Calculated properties

Au2BrCl3 in P-1 | r2SCAN+rVV10 | atomic volume: 25.7 Å^3/atom
Cr2Ga in I4/mmm, (110) slab | r2SCAN | vacuum work function: 4.71 eV
AsLiSr in Pnma | HSE06 | calculated E_gap: 1.72 eV
As2BaPt in Cmcm, (061) slab | r2SCAN+rVV10 | vacuum work function: 3.52 eV
Ge5Ho2Ru3 in Ibam | r2SCAN | shear modulus of elasticity: 77 GPa | Young's modulus of elasticity: 197 GPa
P4Si3 in I-42m | r2SCAN | shear modulus of elasticity: 57 GPa | Young's modulus of elasticity: 135 GPa
C49-Si2Ti, (101) slab | r2SCAN | vacuum work function: 4.24 eV [experiment: Si2Ti (Fddd): work function = 4.53 eV (photoemission in ultrahigh vacuum)]
CCoO3 in R-3c | r2SCAN | largest local moment: 2.59 Bohr magnetons | magnetic polarization J: 0.00 T | energy of the lowest non-ferromagnetic order relative to the ferromagnetic state: -11 meV per magnetic atom [experiment: saturation magnetisation = 0.0603 T (in the basal plane, spontaneous weak ferromagnetic moment of canted antiferromagnet, not sublattice saturation)]
Er2CoRu3Ge4 in P-4m2 | PBEsol+DMFT at 600 K with a fixed double counting, paramagnetic (remark: 4f levels left out; 4f moments left out) | Eg (DMFT, paramagnetic): 0.0 eV | DMFT mass enhancement: 1.14 | Sommerfeld coefficient γ per formula unit from DMFT: 13.6 mJ/(mol K²) | DMFT instantaneous local magnetic moment: 1.451 Bohr magnetons | DMFT local moment m_loc on long timescales: 0.10 Bohr magnetons
AlH6LiMg in P321, (30-32) slab | r2SCAN | surface energy γ: 0.63 J/m2
Te in P-3m1 | r2SCAN | mass density: 6.07 g cm⁻³ | cohesive energy (E_coh): 2.18 eV atom⁻¹ [experiment: Te (P3121): cohesive energy = 46 kcal/mol (0 K); Te (hexagonal-rhombohedral, P3121): density = 6.24 g/cm³ (293 K)]
ErInIr in P-62m, (30-32) slab | r2SCAN | surface energy γ: 1.31 J/m2